BiAgP2S6 [P-1, triclinic] by revPBE+D3 → lattice constant a 6.325 Å, lattice constant b 6.965 Å, lattice constant c 9.277 Å, cell angle α 90.83 degrees, cell angle β 92.53 degrees, cell angle γ 93.83 degrees; vs expt.: a = 6.383, b = 7.144, c = 9.537 Å (single crystal, 298 K, single-crystal X-ray diffraction, on the paper's own axes)
rock-salt SrTe [Fm-3m, cubic] by PBE → bulk modulus 32 GPa; vs expt.: bulk modulus = 40 GPa